First-principles data

chalcopyrite AgAlS$_2$, $\mathrm{I_{S}}$ center, site fraction 1/16 by DFT-r2SCAN → length of lattice vector a 5.796 Å, c-axis length 10.45 Å, ⟨d⟩ from the doped site to its 4 NNs 3.084 Å, lattice volume change on a per-atom basis 3.303 %
Ba$_2$MgAl$_3$Ge$_4$ [P-4m2, #115] by DFT-r2SCAN → length of lattice vector a 4.768 Å, c-axis length 10.28 Å
Rh$_3$Sn [I4/mmm, #139] by DFT-r2SCAN → length of lattice vector a 3.994 Å, c-axis length 7.604 Å, crystal density 11.70 g/cm3, average distance from each atom to its closest neighbor 2.757 Å, shortest interatomic distance 2.757 Å
zinc blende LiBr by DFT-r2SCAN → length of lattice vector a 5.848 Å
Sc$_5$GeS$_5$ [C2/m, #12], $\mathrm{N_{S}}$ center (site 2 of 3), site fraction 1/20 by DFT-r2SCAN → length of lattice vector a 11.74 Å, unit-cell edge length b 5.232 Å, c-axis length 7.402 Å, ⟨d⟩ from the doped site to its 5 NNs 2.303 Å, lattice volume change on a per-atom basis -1.327 %
Ba$_2$SiSe$_4$ [P2$_1$/m, #11] by DFT-r2SCAN → length of lattice vector a 6.973 Å, unit-cell edge length b 7.089 Å, c-axis length 9.233 Å, conventional unit-cell parameter β 108.8 deg; vs observed: a = 9.18, b = 7.03, c = 6.87 Å (on the paper's own axes)
MgHfAs$_2$ [R3m, #160], $\mathrm{Se_{As}}$ center (site 1 of 2), site fraction 1/32 by DFT-r2SCAN → length of lattice vector a 3.836 Å, c-axis length 19.69 Å, ⟨d⟩ from the doped site to its 6 NNs 2.824 Å, lattice volume change on a per-atom basis 0.061 %
Mo3ReS7Te [Pm] by rVV10 → length of lattice vector a 5.646 Å, unit-cell edge length b 3.277 Å, c-axis length 12.71 Å